Computed values

* monoclinic Cr3N2 (C2/m, no. 12), substitutional P on the N site (PN) (site 2 of 3), substitution level 1/18: MS0 (remark: doubtful) largest spin moment on one atom 2.407 μB
* (100)-oriented orthorhombic LiFeO3 surface (Pnna, no. 52), 7.1 Å thick: r2SCAN (remark: not the ground state) largest spin moment on one atom 2.177 μB
* (100)-oriented monoclinic CaMnF6 surface (C2/m, no. 12), 3.9 Å thick: HSE06 (remark: doubtful: the result may have an error that comes from the set-up or the analysis) largest spin moment on one atom 2.597 μB
* trirutile Ta2VO6: mTASK (remark: not the ground state) largest spin moment on one atom 2.664 μB
* tetragonal Pt5Au (P4/mmm, no. 123), substitutional Ni on the Pt site (NiPt) (site 3 of 3), doped with 5% nickel: HSE06 largest spin moment on one atom 1.460 μB
* hexagonal FeRhNi6 (P-6m2, no. 187), neutral Fe antisite on the Ni site (FeNi) (site 2 of 2), 24-site supercell: HSE06 largest spin moment on one atom 3.456 μB
* CuSO4 (P21/m), sheet, 3 layers: r²SCAN+D3(BJ) (remark: not the ground state) largest spin moment on one atom 0.671 μB
* NaFeGe2O6 pyroxene: r²SCAN+rVV10 (remark: not the ground state) largest spin moment on one atom 4.048 μB [experiment: ordered moment = 4.09 μB (single crystal, for Fe, single-crystal neutron diffraction)]
* SrCr4Se8 (R-3m): HSE06 largest spin moment on one atom 3.029 μB
* β-LiVPO5: r2SCAN largest spin moment on one atom 1.014 μB
* ZrSn2Se6 (P-3m1), P substituting for Se (site 3 of 3), 1 in 24: r²SCAN+rVV10 largest spin moment on one atom 0.177 μB
* monoclinic VB2F8 (C2/m, no. 12): HLE16 largest spin moment on one atom 2.886 μB